First-principles data

Li$_{2}$NiAs$_{2}$O$_{7}$ (Imma) | PBE+U | V/N 14.3 Å³/atom
RhCoAs (Pnma) | DFT (PBE) | V/N 13.2 Å³/atom; vs expt.: volume 12.99 Å³/atom (diffraction)